Formula; Space group; Case; Method; Result; lab value
Ge2Sn3S6Se4; P3m1; on the lattice of Ti2Sn3S6Se4; r2SCAN+D3(BJ); computed Eg^dir 0.980 eV; -
Cu3TaS3Te; R3m; -1% uniaxial strain along [1-100]; HSE06; "computed Eg^dir 3.122 eV; harmonic average of the effective mass of holes over crystal directions 0.601 m_e; strain energy 0.491 meV per atom; axial stress under uniaxial loading (tensile positive) -0.512 GPa"; -
kesterite-type CZTSe; -; -; SCAN0; computed Eg^dir 1.512 eV; band gap 1.0 eV
GaAgMg2SeS3; Cm; -; r2SCAN+D3(BJ); computed Eg^dir 2.518 eV; -
wurtzite copper(I) hydride; -; -; PBEsol+D3; computed Eg^dir 1.484 eV; -
Sr2ZnPBi; P2_1/m; -; HISS; "computed Eg^dir 1.065 eV; harmonic average of the effective mass of holes over crystal directions 0.142 m_e"; -
SbGaO2Se; P4mm; biaxially strained by -1.5% in the (001) plane; PBEsol+D3(BJ); computed Eg^dir 1.810 eV; -
Mg3STe2; Imm2; -; r2SCANh; computed Eg^dir 3.184 eV; -
ordered Ga0.25Al0.75As; R3m; biaxially strained by -1% in the (0001) plane; HSEsol; computed Eg^dir 2.138 eV; unstrained Ga0.25Al0.75As (alloy, F-43m): smallest direct gap 2.42 eV (300 K, Schottky barrier photoresponse)
Na2SnBrI3; I4mm; -; evGW0@PBEsol; computed Eg^dir 1.816 eV; -
VCuF6; R-3; -; GAM; computed Eg^dir 0.367 eV; -
AlIrTiSr; F-43m; -; mBJ+SOC; computed Eg^dir 0.723 eV; -
MnGeO2; Cmc2_1; biaxially strained by +1% in the (010) plane; SCAN+rVV10; computed Eg^dir 1.541 eV; -
ReVMo2S8; Imm2; biaxially strained by +2.4% in the (010) plane, cell otherwise fixed; r2SCAN+D3(BJ); computed Eg^dir 0.871 eV; -
ordered Ga0.5Al0.5P0.25As0.75; P3m1; ε_[0001] = +2%, uniaxial; LDA; computed Eg^dir 0.775 eV; -
KAu2P; I-42d; -0.75% biaxial strain in the (001) plane; r2SCAN; computed Eg^dir 1.069 eV; -